{"formula": "Hf5Co2Sb", "sg": "Fmmm", "case": "scandium substitutional on hafnium (ScHf) (3-fold site), substituted fraction x = 1/20", "xc": "r²SCAN", "electronic DOS in a window of about ±0.4 eV centered on the Fermi energy [states/eV per atom]": 0.919}
{"formula": "δ-Pd2Al3", "sg": "P-3m1", "case": "titanium substitutional on palladium (TiPd), substituted fraction x = 1/18", "xc": "GGA-PBEsol", "electronic DOS in a window of about ±0.4 eV centered on the Fermi energy [states/eV per atom]": 0.321}
{"formula": "CuIn", "sg": "I4/m", "case": "neutral interstitial helium atom (He_i), 24 atoms/cell", "xc": "GGA-PBEsol", "electronic DOS in a window of about ±0.4 eV centered on the Fermi energy [states/eV per atom]": 0.353}
{"formula": "Nb3Si5C8", "sg": "P3m1", "case": "tantalum substitutional on niobium (TaNb) (site 3 of 3), doped with 8.33% tantalum", "xc": "DFT-LDA", "electronic DOS in a window of about ±0.4 eV centered on the Fermi energy [states/eV per atom]": 0.348}
{"formula": "LiBa3Nb2O9", "sg": "P-3m1", "case": "neutral Li-on-Ba antisite (site 1 of 2), 45-atom cell", "xc": "r²SCAN", "electronic DOS in a window of about ±0.4 eV centered on the Fermi energy [states/eV per atom]": 0.675}
{"formula": "Zr4AuC2As", "sg": "P-6m2", "xc": "SCAN+rVV10", "electronic DOS in a window of about ±0.4 eV centered on the Fermi energy [states/eV per atom]": 0.480}
{"formula": "Cu2SnGeO6", "sg": "Pmm2", "xc": "TM", "electronic DOS in a window of about ±0.4 eV centered on the Fermi energy [states/eV per atom]": 0.371}
{"formula": "Cu6NbO8", "sg": "Fm-3m", "case": "neutral oxygen vacancy defect (VO), 30 atoms/cell", "xc": "GGA-PBEsol", "electronic DOS in a window of about ±0.4 eV centered on the Fermi energy [states/eV per atom]": 0.421}
{"formula": "Zn8AlGa", "sg": "C2/m", "xc": "r2SCAN-L", "electronic DOS in a window of about ±0.4 eV centered on the Fermi energy [states/eV per atom]": 0.293}
{"formula": "Ni6InSb", "sg": "P4/mmm", "case": "iron substitutional on nickel (FeNi) (next to 4 In and 8 Ni), substituted fraction x = 1/24", "xc": "GGA-PBEsol", "electronic DOS in a window of about ±0.4 eV centered on the Fermi energy [states/eV per atom]": 0.740, "spin polarization near EF [%]": -15.70, "total magnetization of the cell [μ_B]": 3.47, "maximum spin magnetic moment on a single atom [μ_B]": 2.680}
{"formula": "LaCu2GaGe", "sg": "P4/nmm", "xc": "r2SCAN+SOC", "electronic DOS in a window of about ±0.4 eV centered on the Fermi energy [states/eV per atom]": 0.404}
{"formula": "Rh6SnSb", "sg": "Fm-3m", "case": "As substituting for Sn, 1 in 4", "xc": "r²SCAN", "electronic DOS in a window of about ±0.4 eV centered on the Fermi energy [states/eV per atom]": 0.827}
{"formula": "YbAu4", "sg": "C2/m", "case": "In substituting for Au, 1 in 24", "xc": "HSE", "remark": "doubtful", "electronic DOS in a window of about ±0.4 eV centered on the Fermi energy [states/eV per atom]": 0.372}
{"formula": "CaAuBi", "sg": "Cmc21", "case": "neutral Ca vacancy, 24-atom cell", "xc": "r²SCAN", "remark": "doubtful: the average over energy may be far from the value at the Fermi level itself, and can even change the other way", "electronic DOS in a window of about ±0.4 eV centered on the Fermi energy [states/eV per atom]": 0.235}
{"formula": "InB3P2As2", "sg": "Amm2", "case": "tellurium substitutional on arsenic (TeAs), substituted fraction x = 1/18", "xc": "GGA-PBEsol", "electronic DOS in a window of about ±0.4 eV centered on the Fermi energy [states/eV per atom]": 0.134}
{"formula": "Hf2ZrTiSi8", "sg": "C222", "case": "aluminum substitutional on silicon (AlSi) (next to 2 Hf, 5 Si, 2 Ti and 1 Zr), doped with 6.25% aluminum", "xc": "GGA-PBEsol", "electronic DOS in a window of about ±0.4 eV centered on the Fermi energy [states/eV per atom]": 0.388}
{"formula": "L12 PdCu3", "sg": "Pm-3m", "case": "arsenic substitutional on copper (AsCu), doped with 16.7% arsenic", "xc": "mBEEF", "electronic DOS in a window of about ±0.4 eV centered on the Fermi energy [states/eV per atom]": 0.355}
{"formula": "Sc4SSe5", "sg": "C2/m", "xc": "HSE", "electronic DOS in a window of about ±0.4 eV centered on the Fermi energy [states/eV per atom]": 0.028}
{"formula": "In3Ga3N4As2", "sg": "Cm", "case": "neutral indium vacancy defect (VIn) (next to 1 N), 36 atoms/cell", "xc": "GGA-PBEsol", "electronic DOS in a window of about ±0.4 eV centered on the Fermi energy [states/eV per atom]": 0.121}
{"formula": "Nb3Mo3PtAl", "sg": "R3", "case": "lead substitutional on aluminum (PbAl), substituted fraction x = 1/4", "xc": "BEEF-vdW", "electronic DOS in a window of about ±0.4 eV centered on the Fermi energy [states/eV per atom]": 1.045}
{"formula": "TiWNi2Si2", "sg": "P21/m", "case": "Mn substituting for Ni (site 2 of 2), 1 in 8", "xc": "r²SCAN", "electronic DOS in a window of about ±0.4 eV centered on the Fermi energy [states/eV per atom]": 0.545}
{"formula": "L12 Ni3Fe", "sg": "Pm-3m", "experiment": "ordered moment 2.97 μB (for Fe, neutron diffraction)", "xc": "DFT-LDA", "electronic DOS in a window of about ±0.4 eV centered on the Fermi energy [states/eV per atom]": 1.028, "spin polarization near EF [%]": -54.96, "maximum spin magnetic moment on a single atom [μ_B]": 2.754}
{"formula": "Pd3Ni7", "sg": "P-6m2", "case": "iron substitutional on nickel (FeNi) (site 2 of 4), doped with 4.76% iron", "xc": "r²SCAN", "electronic DOS in a window of about ±0.4 eV centered on the Fermi energy [states/eV per atom]": 1.218, "spin polarization near EF [%]": -63.92, "total magnetization of the cell [μ_B]": 21.39, "maximum spin magnetic moment on a single atom [μ_B]": 3.242}
{"formula": "NiCuAl2", "sg": "Fm-3m", "case": "Fe substituting for Al, 1 in 16", "xc": "r²SCAN", "electronic DOS in a window of about ±0.4 eV centered on the Fermi energy [states/eV per atom]": 0.286, "spin polarization near EF [%]": -12.13, "total magnetization of the cell [μ_B]": 3.498, "maximum spin magnetic moment on a single atom [μ_B]": 3.004}